Computed values

When HfPt2Zn (Fm-3m) is calculated with r2SCAN meta-GGA, the volume is 16.3 Å³/atom.

When Rh$_3$IrAl$_4$ (I4/mmm) is calculated with r2SCAN meta-GGA, the volume is 13.2 Å³/atom.

In experiments on CuAl2O4 (Fd-3m), the volume is 9.33 Å³/atom (diffraction). We ran GGA-PBE on CuAl$_2$O$_4$ (Fd-3m) and found that its volume is 9.7 Å³/atom.

When BaCo$_2$Se$_3$ (Cmcm) is calculated with r2SCAN+rVV10, the volume is 24.3 Å³/atom.

We ran r2SCAN+rVV10 on Ra7Ba2Bi2S6 (Imm2) and found that its volume is 41.4 Å³/atom.

Experimentally, BeSO4 (I-4) has a volume of 11.59 Å³/atom (diffraction). We ran r2SCAN meta-GGA on BeSO4 (P3121) and found that its volume is 10.6 Å³/atom.

We ran r2SCAN meta-GGA on SrSm$_2$BeO$_5$ (Ama2) and found that its volume is 12.3 Å³/atom.

When K$_2$NiF$_5$ (P4/mmm) is calculated with HSE06 hybrid DFT, the volume is 16.7 Å³/atom.

We ran r2SCAN meta-GGA on Li$_7$Y$_3$Ag$_2$P$_6$ (P31m) and found that its volume is 16.6 Å³/atom.

As measured, AlPO4 (P3121) has a volume of 12.89 Å³/atom (diffraction). When AlPO$_4$ (C2/m) is calculated with r2SCAN+rVV10, the volume is 14.3 Å³/atom.

We ran GGA-PBEsol on KCr$_4$S$_8$ (P-6m2) and found that its volume is 20.4 Å³/atom.

We ran r2SCAN+rVV10 on CsRb$_4$Br$_5$ (I4/mmm) and found that its volume is 41.7 Å³/atom.

We ran r2SCAN+U on FeMoO5P (#62) and found that its volume is 12.0 Å³/atom.

We ran r2SCAN+rVV10 on NiCrVO$_5$ (C2/c) and found that its volume is 11.5 Å³/atom.

When Ba$_2$CrMoO$_6$ (Fm-3m) is calculated with r2SCAN meta-GGA, the volume is 12.8 Å³/atom.

When Cs$_7$V$_2$F$_{11}$ (P-6) is calculated with r2SCAN+U, the volume is 23.9 Å³/atom.

We ran r2SCAN+rVV10 on ZnCoO$_2$ (P3m1) and found that its volume is 11.6 Å³/atom.

We ran r2SCAN meta-GGA on Hg4FeSe5 (Cm) and found that its volume is 28.1 Å³/atom.

We ran r2SCAN meta-GGA on CsMo$_3$O$_8$ (P-3m1) and found that its volume is 19.6 Å³/atom.

Experimentally, N2O3 (P212121) has a volume of 14.18 Å³/atom (diffraction). When N$_2$O$_3$ (P2$_1$/m) is calculated with r2SCAN+D4, the volume is 14.6 Å³/atom.

When PbCuO$_3$ (Cc) is calculated with r2SCAN meta-GGA, the volume is 12.1 Å³/atom.

We ran r2SCAN meta-GGA on Th$_3$Fe$_3$Sb$_4$ (I-43d) and found that its volume is 23.0 Å³/atom.

We ran r2SCAN meta-GGA on the hafnium rhenium nickel boride HfReNi2B2 (#180) and found that its volume is 11.0 Å³/atom.

We ran optB86b-vdW on SrCaBr$_4$ (P2/c) and found that its volume is 34.3 Å³/atom.